First-principles data

crystal, symmetry, method, result, measured
VAg, P4/nmm, revTPSS, calculated band gap 0.00 eV, -
Li5GaO4, P2/m, r2SCAN meta-GGA, volume 8.2 Å³ per atom, Li5GaO4 (Pbca): volume 9.60 Å³/atom (diffraction)